Calculated properties

LDA run on Sr2Au2Zn3Si3 (C2, No. 5) finished: cell volume per atom = 19 Å3/atom
HSE06 run on Hf2VAu (P4/mmm, No. 123) finished: cell volume per atom = 19 Å3/atom
r²SCAN run on YLuNb2O8 (C2) finished: cell volume per atom = 12 Å3/atom
OFR2 run on CaMgZnAl (F-43m, No. 216), at 6 GPa finished: cell volume per atom = 19 Å3/atom
PET-OMAD-S (machine-learned potential) run on Ag3Au5 (Amm2, No. 38) finished: cell volume per atom = 17 Å3/atom
BEEF-vdW run on HgO2 (Pa-3, No. 205), at 15 GPa finished: cell volume per atom = 13 Å3/atom; vs expt.: HgO2 (Pbca) at ambient pressure: volume 14.62 Å³/atom (diffraction)
PBEsol run on ZrRu3Si2 (P6/mmm, No. 191) finished: cell volume per atom = 15 Å3/atom
CHGNet 0.3.0 (machine-learned potential) run on rhombohedral FeF3 (remark: not the ground state) finished: cell volume per atom = 14 Å3/atom; vs expt.: volume 12.98 Å³/atom (diffraction)
rVV10 run on HfTiSe2Te2 (P2/m, No. 10), ε_[010] = -2%, uniaxial finished: cell volume per atom = 27 Å3/atom
HISS run on TaNb5 (Cmmm, No. 65) finished: cell volume per atom = 18 Å3/atom
optB88-vdW run on LiMgTlF4 (I4mm, No. 107) finished: cell volume per atom = 16 Å3/atom
HSE06 run on MnP-type NiSi (Pnma), +2% uniaxial strain along [100] finished: cell volume per atom = 12 Å3/atom; vs expt.: unstrained NiSi (Pnma): volume 12.09 Å³/atom (diffraction)
vdW-DF-cx run on Ga4SnAs2Se (I-42m, No. 121) finished: cell volume per atom = 25 Å3/atom
HSE06 run on Ti2CuPd5 (I4/mmm, No. 139), -3.6% equibiaxial strain in (001) finished: cell volume per atom = 14 Å3/atom
PBEsol run on NaCuC2 (P4/mmm, No. 123), -2% equibiaxial strain in (110) finished: cell volume per atom = 16 Å3/atom
HISS run on LaYSbSe (P2/m) finished: cell volume per atom = 29 Å3/atom
HSE06 run on Cs5CuSbAs (R3m) finished: cell volume per atom = 43 Å3/atom
HSE06+D3(BJ) run on MoVS3Se (P3m1, No. 156) finished: cell volume per atom = 17 Å3/atom
MACE-MPA-0 (machine-learned potential) run on CuNb2O6 (P-1, No. 2) (remark: not the ground state) finished: cell volume per atom = 13 Å3/atom; vs expt.: CuNb2O6 (Pbcn): volume 11.26 Å³/atom (diffraction)
PET-OMAD-S+D3(BJ) (machine-learned potential) run on beta-As2Te3, -1.6% equibiaxial strain in (0001) finished: cell volume per atom = 25 Å3/atom; vs expt.: unstrained As2Te3 (C2/m): volume 28.25 Å³/atom (diffraction)
LDA run on CsRb2Au3Bi2 (R-3m, No. 166) finished: cell volume per atom = 31 Å3/atom
GFN1-xTB (tight binding) run on B5P3AsSb (R3m, No. 160) finished: cell volume per atom = 13 Å3/atom
PBEsol run on LiBa2AgP2 (P-6m2, No. 187) finished: cell volume per atom = 25 Å3/atom
MS-PBEl run on Ti2PdPtZn2In2 (P-4m2, No. 115) finished: cell volume per atom = 16 Å3/atom